{"compound": "BiCs4Cu6F22Sb", "space_group": "Pm", "method": "r2SCAN+U", "remark": "the magnetic order is undecided", "highest magnetic moment on any atom [μB]": 0.81, "saturation magnetisation μ_0M_s [T]": 0.04, "magnetic energy difference ΔE = E_other − E_FM (lowest-energy other order) [meV per magnetic atom]": -12}
{"compound": "FeZr2", "space_group": "I4/mcm", "method": "DFT (r2SCAN)", "volumetric mass density [g/cc]": 6.94, "decomposition energy (negative if stable) [meV atom⁻¹]": 112, "cohesive energy (E_coh) [eV/atom]": 5.34, "Fermi-level density of states [per eV per atom]": 1.25}
{"compound": "Al9Ga6IrSc16", "space_group": "Fm-3m", "method": "DFT (r2SCAN)", "formation energy [eV/atom]": -0.56}
{"compound": "F11LiMn2Rb3Sc", "space_group": "C2/m", "method": "r2SCAN+U", "compression modulus [GPa]": 54}
{"compound": "GaOSr", "space_group": "C2/m", "method": "DFT (r2SCAN)", "volumetric mass density [g/cc]": 5.08, "decomposition energy (negative if stable) [meV atom⁻¹]": 111, "cohesive energy (E_coh) [eV/atom]": 4.38, "Fermi-level density of states [per eV per atom]": 0.13}
{"compound": "Be2H6Mg", "space_group": "P2_1/c", "method": "DFT (r2SCAN)", "V/N [Å³/atom]": 9.8}
{"compound": "magnesium antimonide (001) surface", "space_group": "P4_2/nmc", "method": "DFT (r2SCAN)", "E_surf [J/m²]": 0.57}
{"compound": "Al3O5", "space_group": "P-1", "method": "DFT (r2SCAN)", "highest magnetic moment on any atom [μB]": 0.56, "saturation magnetisation μ_0M_s [T]": 0.00, "magnetic energy difference ΔE = E_other − E_FM (lowest-energy other order) [meV per magnetic atom]": -34}
{"compound": "Ba3La2V5O15", "space_group": "P4/mmm", "method": "DFT (r2SCAN)", "V/N [Å³/atom]": 12.1}
{"compound": "CO4Ti4", "space_group": "C2/m", "method": "DFT (r2SCAN)", "volumetric mass density [g/cc]": 4.70, "decomposition energy (negative if stable) [meV atom⁻¹]": -18, "cohesive energy (E_coh) [eV/atom]": 6.84, "Fermi-level density of states [per eV per atom]": 0.38}
{"compound": "O7Ta2Ti", "space_group": "P6_3/mmc", "method": "r2SCAN+rVV10", "computed electronic band gap [eV]": 1.25}
{"compound": "Co3NiU4", "space_group": "P-4m2", "method": "DFT (r2SCAN)", "net spin moment [μB per atom]": 0.62}
{"compound": "Fe6Nb2Sn3Ti", "space_group": "Immm", "method": "DFT (r2SCAN)", "compression modulus [GPa]": 143}
{"compound": "CuF4Fe2O2", "space_group": "P4_2/mnm", "method": "r2SCAN+U", "formation energy [eV/atom]": -2.01}
{"compound": "BMnO5Y", "space_group": "P2_12_12_1", "method": "r2SCAN+U", "V/N [Å³/atom]": 10.5}
{"compound": "Ni2Al2O5", "space_group": "Pmma", "method": "PET-OMat, harmonic, on a structure that the potential relaxed and DFT didn't", "wavenumber of the lowest-lying q = 0 optical phonon computed with an ML potential (negative for an unstable mode) [1/cm]": 37, "highest Γ-point phonon frequency without LO-TO splitting (machine-learning potential) [1/cm]": 804, "lowest vibrational wavenumber among modes that double the unit cell (machine-learned force field, negative when imaginary) [1/cm]": 19, "frequency of the most unstable phonon mode with a machine-learned interatomic potential (negative, or 0 if all modes are stable) [1/cm]": 0, "phonon ω_max (MLIP) [1/cm]": 855, "first moment of the normalised phonon DOS from a machine-learned potential [1/cm]": 402}
{"compound": "Ag5BiS3Se", "space_group": "P2_1", "method": "PET-MAD, harmonic, on a structure that the potential relaxed and DFT didn't", "wavenumber of the lowest-lying q = 0 optical phonon computed with an ML potential (negative for an unstable mode) [1/cm]": 18, "highest Γ-point phonon frequency without LO-TO splitting (machine-learning potential) [1/cm]": 271, "lowest vibrational wavenumber among modes that double the unit cell (machine-learned force field, negative when imaginary) [1/cm]": 12, "phonon ω_max (MLIP) [1/cm]": 272}
{"compound": "F8MoV", "space_group": "P2_1", "method": "HSE06+D3", "computed E_g^dir [eV]": 2.55, "volumetric mass density [g/cc]": 3.49}
{"compound": "ZnGeN2", "space_group": "P-4m2", "experimental value": "ZnGeN2 (Pna21): band gap = 3.3 eV (approximate value)", "method": "DFT (r2SCAN)", "computed electronic band gap [eV]": 1.53}
{"compound": "Zn2TiTe4", "space_group": "Pnnm", "method": "r2SCAN+rVV10", "volumetric mass density [g/cc]": 5.90, "decomposition energy (negative if stable) [meV atom⁻¹]": 47, "cohesive energy (E_coh) [eV/atom]": 3.23, "Fermi-level density of states [per eV per atom]": 0.18}
{"compound": "F3Sn", "space_group": "P2_1/m", "method": "r2SCAN+rVV10", "computed electronic band gap [eV]": 3.61}
{"compound": "Cl3FeOZn", "space_group": "P2_1/c", "method": "r2SCAN+U+rVV10", "volumetric mass density [g/cc]": 3.01, "decomposition energy (negative if stable) [meV atom⁻¹]": 78}
{"compound": "iron monoaluminide", "space_group": "P-3m1", "experimental value": "FeAl (Pm-3m): volume = 12.32 Å³/atom (diffraction); FeAl (B2, Pm-3m): formation enthalpy = -50 kJ/mol", "method": "the learned potential PET-OMATPES, at its own relaxed structure and not DFT's", "MLIP-relaxed volume [Å³/atom]": 13.69, "MLIP formation energy (MLIP-relaxed structures) [eV/atom]": -0.130, "energy relative to competing phases from a machine-learning potential at its own optimized geometries [meV atom⁻¹]": 116}
{"compound": "Sc2TcZr", "space_group": "Cmcm", "method": "DFT (r2SCAN)", "volumetric mass density [g/cc]": 5.48, "decomposition energy (negative if stable) [meV atom⁻¹]": 32, "cohesive energy (E_coh) [eV/atom]": 5.17, "Fermi-level density of states [per eV per atom]": 0.70}
{"compound": "BrF2In", "space_group": "Cmcm", "method": "r2SCAN+rVV10", "shear modulus μ [GPa]": 12, "Young modulus [GPa]": 32}
{"compound": "GeOs2Re2Tc5", "space_group": "Amm2", "method": "DFT (r2SCAN)", "net spin moment [μB per atom]": 0.00}
{"compound": "Mn2NbNi3O8", "space_group": "C2/m", "method": "r2SCAN+U", "volumetric mass density [g/cc]": 5.42, "decomposition energy (negative if stable) [meV atom⁻¹]": 93, "Fermi-level density of states [per eV per atom]": 0.17}
{"compound": "FeGa2MnO12Rh4", "space_group": "P1", "method": "r2SCAN+U", "remark": "the magnetic order is undecided", "highest magnetic moment on any atom [μB]": 3.91, "saturation magnetisation μ_0M_s [T]": 0.06, "magnetic energy difference ΔE = E_other − E_FM (lowest-energy other order) [meV per magnetic atom]": -43}
{"compound": "MnSn(OH)6", "space_group": "R-3", "method": "r2SCAN+rVV10", "V/N [Å³/atom]": 8.6}
{"compound": "As2FeTi", "space_group": "P-3m1", "method": "DFT (r2SCAN)", "shear modulus μ [GPa]": 25, "Young modulus [GPa]": 68}
{"compound": "MgNiF5", "space_group": "C2/c", "method": "DFT (r2SCAN)", "remark": "the magnetic order is undecided", "net spin moment [μB per atom]": 0.14}
{"compound": "Cs2FeNiO4", "space_group": "P-1", "method": "r2SCAN+U", "volumetric mass density [g/cc]": 5.08, "decomposition energy (negative if stable) [meV atom⁻¹]": 38}